Simulation summary

Compound; Symmetry; System; experimental value; Method; Remark; Result
SnSi2Ge3; No. 156; neutral interstitial germanium (Ge_{i}), 24-atom cell; -; optB88-vdW; -; density of states within about 0.4 eV of the Fermi level 0.197 states/eV per atom
Ni2Fe; No. 47; -; -; EAM (force field); without LO-TO splitting; highest zone-center phonon frequency 457 cm-1
In4Se3S; No. 160; -; -; LDA; doubtful: it includes the strain energy of another functional's geometry; energy of mixing from InSe and InS in the R3m structure 4.627 meV/atom
CsCl-type TiRu; -; -; formation enthalpy -154 kJ/mol (calorimetry); PET-OMAD-S (machine-learned potential); -; formation energy -0.7 eV/atom
SbVN2Cl2; No. 160; 2D sheet, 1 layer; -; PBE+D3(BJ); -; "mean distance to the nearest neighbour 2.243 Å; height between the outermost atoms 6.258 Å; lattice constant a 3.499 Å"
LaZnKH6; No. 156; neutral missing zinc atom (v_{Zn}), 54-atom cell, from the pure elements; -; PBE; doubtful: it includes the strain energy of another functional's geometry; formation energy 3.1 eV
NaCl-type cadmium selenide; -; -; -; PBEsol; doubtful; density of states within about 0.2 eV of the Fermi level 0.199 states/eV per atom
Ti2ZrHfO8; No. 21; -; -; HSE06; doubtful: it includes the strain energy of another functional's geometry; energy of mixing from HfTi3O8 and HfZr3O8 in the C222 structure 19.01 meV/atom
Zn2Mg3O5; No. 12; -; -; PBE; doubtful; hole mass (harmonic mean over directions) 0.969 m_e
Sn2Cu3Co3; No. 25; -; -; PBE; -; "density of states within about 0.4 eV of the Fermi level 0.885 states/eV per atom; spin polarisation near the Fermi level -42.01 %; largest spin moment on one atom 1.026 μB"
B20 CoSi; P213; -; -; r2SCAN; -; computed gap between filled and empty levels 0.000 eV
AlSc3N4; No. 166; (11-20) surface, 4.7 Å film; -; PBE; -; "mean distance to the nearest neighbour 2.066 Å; distance between the film's outermost nuclei 3.110 Å; shortest distance between two atoms 1.898 Å"